[DFT-r2SCAN] Sr₄CaSi₂ in C2/m: volume = 35.4 Å^3/atom
[r2SCAN+U] AgCuMn₂Cr₂O₈ in Imm2: volume = 10.8 Å^3/atom
[r2SCAN+U] NiCoScF₇ in Pna2₁: volume = 11.1 Å^3/atom
[r2SCAN+rVV10] Rh2Se3 in R-3c, no spin: volume = 18.8 Å^3/atom
[DFT-PBEsol] CrTiN₂ in R3̄m: volume = 8.8 Å^3/atom
[r2SCAN+rVV10] Ca₈FeBi₃ON₂ in P4/mmm: volume = 22.1 Å^3/atom
[DFT-r2SCAN] La₂Co₃CuGe₄ in P4̄m2: volume = 17.6 Å^3/atom
[DFT-r2SCAN] AuGaHfO₃ in P2₁/c: volume = 12.7 Å^3/atom
[r2SCAN+rVV10] Mn₂Te₂Se in P6₃/mmc: volume = 23.7 Å^3/atom
[DFT-r2SCAN] Zn₃GaN₃ in P2₁/c: volume = 11.6 Å^3/atom
[r2SCAN+U] NiSc₃O₆ in R3: volume = 11.1 Å^3/atom
[DFT-r2SCAN] Ti₃O₃N in Pm3̄m: volume = 9.9 Å^3/atom
[r2SCAN+rVV10] NaGaSn₇ in P3₁: volume = 32.6 Å^3/atom
[r2SCAN+rVV10] Y₃Hf₃N₇ in Cmcm: volume = 13.1 Å^3/atom
[DFT-r2SCAN] InWO in P3̄: volume = 16.9 Å^3/atom
[HSEsol] Cs₂AgNbSe₄ in Fddd: volume = 34.2 Å^3/atom [expt.: volume 34.89 Å³/atom (diffraction)]